Computed values

At the r2SCAN level, WPt3 in P63/mmc shows a volume of 15.3 Å³/atom.
At the r2SCAN level, K<sub>2</sub>NaGa<sub>3</sub>Te<sub>6</sub> in C2/m shows a volume of 30.1 Å³/atom.
According to HSE06, LaYMg<sub>6</sub> in P4/mmm has a volume of 25.5 Å³/atom.
At the PBEsol level, Ca<sub>2</sub>LaYGa<sub>4</sub>Ge<sub>4</sub> in C2/m shows a volume of 21.9 Å³/atom.
According to r2SCAN, NaLiMgZrSe<sub>4</sub> in P2/m has a volume of 22.0 Å³/atom.
At the r2SCAN level, SrCaSn in Pnma shows a volume of 35.1 Å³/atom. Measurements on it find a volume of 35.12 Å³/atom (diffraction).
According to r2SCAN, LuAlC in P2<sub>1</sub>/m has a volume of 15.3 Å³/atom.
According to MACE-MPA-0 (machine-learned potential), Sr<sub>2</sub>AlO<sub>4</sub> in I4/mmm has a volume of 13.4 Å³/atom.
At the r2SCAN level, BeZn2Hg2Te5 in P1 shows a volume of 29.7 Å³/atom.
At the PBEsol level, Hg<sub>3</sub>CdS<sub>2</sub>Te<sub>2</sub> in Cm shows a volume of 29.8 Å³/atom.
At the r²SCAN+D3(BJ) level, InS in R-3m shows a volume of 26.5 Å³/atom. As measured, InS (Pnnm) has a volume of 23.29 Å³/atom (diffraction).
According to HSE06, Ti<sub>2</sub>CrMnO<sub>8</sub> in Cm has a volume of 11.2 Å³/atom.
According to PBEsol, TaV8Mo in C2/m has a volume of 13.7 Å³/atom.
At the HSE06 level, Co<sub>6</sub>Mg<sub>3</sub>AlSi<sub>2</sub> in Immm shows a volume of 11.3 Å³/atom.
According to MACE-MPA-0 (machine-learned potential), AlAs has a volume of 23.4 Å³/atom. As measured, it has a volume of 22.67 Å³/atom (diffraction).
According to PBEsol, NiAg<sub>2</sub>Cu<sub>4</sub> in R3m has a volume of 12.9 Å³/atom.
According to r2SCAN, Sr<sub>2</sub>TeH<sub>2</sub> in I4/mmm has a volume of 22.7 Å³/atom.
At the PBEsol level, LaCuO<sub>3</sub> in R-3c shows a volume of 11.3 Å³/atom. Experiment gives LaCuO3 (R-3c) a volume of 11.54 Å³/atom (diffraction).
According to vdW-DF3-opt2, Ti<sub>6</sub>VCrMn<sub>8</sub> in I4/mmm has a volume of 12.4 Å³/atom.
According to r2SCAN, K<sub>4</sub>HClBr<sub>2</sub> in P2/m has a volume of 32.0 Å³/atom.
At the HSE06+D3(BJ) level, Sb<sub>2</sub>SSe<sub>2</sub> in C2/m shows a volume of 24.6 Å³/atom.
At the PBEsol level, Zn<sub>2</sub>Si<sub>2</sub>Bi<sub>3</sub>Sb in P1 shows a volume of 29.2 Å³/atom.
At the EAM (force field) level, MgPt<sub>4</sub>Pd<sub>4</sub> in I4/mmm shows a volume of 15.2 Å³/atom.
At the PBEsol level, Al<sub>4</sub>P<sub>3</sub>As in P3m1 shows a volume of 21.1 Å³/atom.